Compound  Symmetry  System  Functional  Result  experiment
BiSbO₄  I4₁/a  -  PET-OMat-S (machine-learned potential)  average volume per atom 14.0 Å³ per atom  BiSbO4 (C2/c): volume = 12.86 Å³/atom (293 K, diffraction)
Sr2SnS4  Ama2  +2% uniaxial strain along [100], other dimensions held  HSE06@PBE  theoretical Eg^dir 3.511 eV  -